Simulation summary

Task: estimate the r2SCAN result for hexagonal MnFeAs in P-62m, hexagonal.
Answer: volume 14.2 A^3/atom
In the lab, it shows a volume of 13.38 Å³/atom (diffraction).